Computed values

Q: What does PET-OMAD-S+D3(BJ) (machine-learned potential) give for I1 In2 N1 [No. 160] (remark: without LO-TO splitting)?
A: The highest zone-center phonon is 516 cm-1.

Task: estimate the PBEsol result for H6 Si1 Zn1 [No. 74].
Answer: electron effective mass 0.36 m_e

Q: What does PET-OMat-S (machine-learned potential) give for ZrNbC [P2/m]?
A: The formation energy is -0.6 eV/atom.

Task: estimate the LDA result for a two-dimensional crystal of Bi1 Ge1 Sb1 Te4.
Answer: electron effective mass 0.11 m_e

Q: What does PET-MAD-S 1.6 (machine-learned potential) give for Cd1 Hg1 Te3 Zn1 [No. 156]?
A: The bulk modulus is 41 GPa.

Task: estimate the PBE result for vacancy-ordered double perovskite rubidium hexabromoplatinate(IV) [No. 225].
Answer: Poisson's ratio (Hill average) 0.277, longitudinal speed of sound in a polycrystal 1.925 km/s, transverse speed of sound in a polycrystal 1.070 km/s and elastic Debye temperature 109.0 K

Task: estimate the r²SCAN+rVV10 result for Hf1 Pd1 Si1 Zr1 [No. 6] (remark: doubtful: it includes the strain energy of another functional's geometry).
Answer: formation energy -0.7 eV/atom

As measured, unstrained Si3N4 (amorphous) has a band gap of 5.0 eV (approximate value).
Task: estimate the PBE0@PBE result for beta-trisilicon tetranitride [No. 176] (uniaxial [1-100] strain of -1%).
Answer: theoretical band gap 6.4 eV

Task: estimate the MACE-MPA-0 (machine-learned potential) result for HfZrNb2O8 [Cm].
Answer: formation energy -3.1 eV/atom

Q: What does PBE give for a sheet of HgI2?
A: The electron affinity is 4.4 eV.

In experiments on unstrained Mo1 S4 W1 (alloy, P63/mmc), the band gap is 1.4 eV (photoluminescence at ambient conditions).
Q: What does PBE+D3(BJ) give for Mo1 S4 W1 [No. 187] (-1.5% isotropic strain within the (0001) plane)?
A: The theoretical band gap is 0.9 eV.

Task: estimate the TASK result for dibarium germanate (Ba2GeO4) [No. 139].
Answer: theoretical smallest direct gap 3.773 eV

Task: estimate the PBE result for Ge2 Pb1 Si1 [No. 25] (uniaxial [100] strain of -0.8%).
Answer: theoretical band gap 0.0 eV

Q: What does PBEsol give for Mg2 S1 Se1 [No. 166]?
A: The volume is 19 Å³/atom.

Q: What does MACE-MPA-0+D3(BJ) (machine-learned potential) give for a two-dimensional crystal of Br3 Cl1 Cr2 I2 (-0.5% equibiaxial in-plane strain)?
A: The energy relative to the unstrained cell is 0.321 meV/atom and the mean in-plane stress, positive in tension is -0.230 N/m.

Task: estimate the SevenNet-l3i5 (machine-learned potential) result for Sn2HfZrO6 [P4/mmm].
Answer: lowest optical phonon at the zone centre (negative if imaginary) -170.9 cm⁻¹